Computed values

Q: What does r2SCAN with HSE06 band edges give for tungsten substituting for niobium in double perovskite Ba2InNbO6?
A: The zero phonon line (hole capture at charge 0) is 4.14 eV.

Q: What does r2SCAN + SOC give for CaNi2Pt3 [P6/mmm]?
A: The magnetic anisotropy constant is -2.71 MJ/m³ and the magnetic anisotropy energy is -0.83 meV per magnetic atom.

Q: What does DFT (r2SCAN) give for rhombohedral Bi1 Ir1 S2 [R-3m]?
A: The quadrupole coupling size (Ir) is 274 MHz, the highest NQR line (Ir) is 137 MHz, the field gradient Vzz (S) is 0.29 ×10²¹ V/m², the quadrupole coupling size (S) is 0.493 MHz and the highest NQR line (S) is 0.247 MHz.

Q: What does DFT (r2SCAN) give for rhombohedral Au1 Co1 Te2 [R-3m]?
A: The quadrupole coupling size (Au) is 540 MHz and the highest NQR line (Au) is 270 MHz.

Q: What does r2SCAN+rVV10 give for the interface between gold(001) and graphite-type carbon(0001) (remark: this method failed its lab check)?
A: The work of separation is 0.49 J/m² and the work of adhesion (at most twice the metal's surface energy) is 0.49 J/m².
Experimentally, Au on C (diamond) has a work of adhesion of 0.12 J/m² (liquid metal, contact angle).

Q: What does DFT (r2SCAN) give for 197Au Mössbauer spectroscopy of orthorhombic Ag1 Au1 Ba2 [Pmc2_1]?
A: The quadrupole splitting (Au) is 1.52 mm/s, the field gradient Vzz (Au) is 13.5 ×10²¹ V/m² and the field gradient's asymmetry (Au) is 0.60.

Q: What does HSE06 + SOC give for hole carriers in tetragonal Cl1 La1 Nb2 O7 Rb2 [P4/mmm]?
A: The Seebeck coefficient at 900 K (doping 1e+18 per cm³) is 803 μV/K, the Seebeck coefficient at 900 K (doping 1e+19 per cm³) is 604 μV/K, the Seebeck coefficient at 900 K (doping 1e+20 per cm³) is 406 μV/K and the Seebeck coefficient at 900 K (doping 1e+21 per cm³) is 207 μV/K.

Task: estimate the DFT (r2SCAN) result for glassy Fe80Ta7P13 (at.%) (remark: a learned potential made the glass).
Answer: Young's modulus 121.971 GPa

Q: What does r2SCAN + SOC give for trigonal Fe8 Ir1 Nb3 [P3m1]?
A: The magnetic anisotropy constant is -0.048 MJ/m³ and the magnetic anisotropy energy is -0.0060 meV per magnetic atom.

Q: What does DFT (r2SCAN) give for 197Au Mössbauer spectroscopy of tetragonal Au1 Ba1 Ni1 Sn2 [P4/nmm]?
A: The quadrupole splitting (Au) is -0.37 mm/s, the field gradient Vzz (Au) is -3.50 ×10²¹ V/m² and the field gradient's asymmetry (Au) is 0.00.

Task: estimate the DFT (r2SCAN) result for MgV5Ru6 [Immm].
Answer: spin wave stiffness 1320 meV Å² and exchange stiffness 6.7 pJ/m

Task: estimate the DFT (r2SCAN) result for the 193Ir Mössbauer spectrum of IrTe2 [Pa-3].
Answer: quadrupole splitting (Ir) -0.53 mm/s, field gradient Vzz (Ir) -3.45 ×10²¹ V/m² and field gradient's asymmetry (Ir) 0.00

Q: What does DFT (r2SCAN) give for BeTe [F-43m] (remark: signs depend on the cell's orientation)?
A: The electrons' part of the Pockels coefficient (r41) is -0.70 pm/V.

Q: What does LAK give for hexagonal Cl3 Zr1 [P6_3/mcm]?
A: The volume is 27.0 Å³ per atom.
In the lab, Cl3 Zr1 (C2/m) shows a volume of 40.84 Å³/atom (diffraction).

Task: estimate the r2SCAN + SOC result for tetragonal Fe1 Mn3 N4 [I-42m].
Answer: magnetic anisotropy constant -0.55 MJ/m³ and magnetic anisotropy energy -0.075 meV per magnetic atom

Q: What does DFT (r2SCAN) give for Ba2HgO3 [R-3m]?
A: The quadrupole coupling size (Hg) is 728 MHz and the highest NQR line (Hg) is 364 MHz.